According to r2SCAN+rVV10, LaGaSi (space group I41md) has a formation energy per atom of -0.8 eV atom⁻¹. According to r2SCAN meta-GGA, 6H-perovskite NaBa₃Ir₂O₉ has an elastic shear modulus of 34 GPa and an elastic modulus (E) of 90 GPa. According to HSE06 hybrid DFT, Bi5TiNbWO15 (space group C2) has a calculated minimum direct band gap of 3.20 eV and a calculated E_g (with SOC) of 3.01 eV. According to revTPSS, La₂Ni₃Zn (space group R3̄m, no. 166) has a V/N of 17 Å3/atom. According to r2SCAN meta-GGA, the (221) facet of HfPd₃ (space group Pm3̄m, no. 221) has a surface energy γ of 1.9 J m⁻². At the r2SCAN meta-GGA level, ZrCoAs (space group Pnma, no. 62) (remark: the magnetic order is undecided) shows a max. atomic moment of 0.47 Bohr magnetons, a magnetic polarization J of 0.00 T, an unsigned degree of spin polarisation at E_F of 0.00 % and an E(lowest non-FM order) − E(FM) of -2 meV per magnetic atom. According to r2SCAN+U, SrLaMnSbO6 (space group Pc) has a magnetization M of 0.0 Bohr magnetons per atom. According to r2SCAN meta-GGA, ZrNiIr (space group Imma, no. 74) has an elastic shear modulus of 97 GPa and an elastic modulus (E) of 253 GPa. At the G0W0@r2SCAN, before the exciton level, Ge₂SeS (space group P2₁/m, no. 11) shows a one-shot GW bandgap before subtracting the exciton binding energy of 1.72 eV. At the r2SCANh level, Ag₈Cd₁₆Al₈TeS₃₁ (space group Cm, no. 8) shows a V/N of 23 Å3/atom. At the HSE06 with spin-orbit coupling level, BaZn₂As₂ (space group P3̄m1, no. 164) shows a calculated E_g of 0.8 eV. As measured, BaZn2As2 (tetragonal ThCr2Si2-type (beta), I4/mmm) has a band gap of 0.23 eV (ceramic, four-probe dc conductivity). According to r2SCAN meta-GGA, the neutral Ti vacancy in Ti₄Co₄Ge₇ (space group I4/mmm, no. 139) has a total magnetic moment difference (cell with one vacancy minus perfect cell) of 0.84 Bohr magnetons.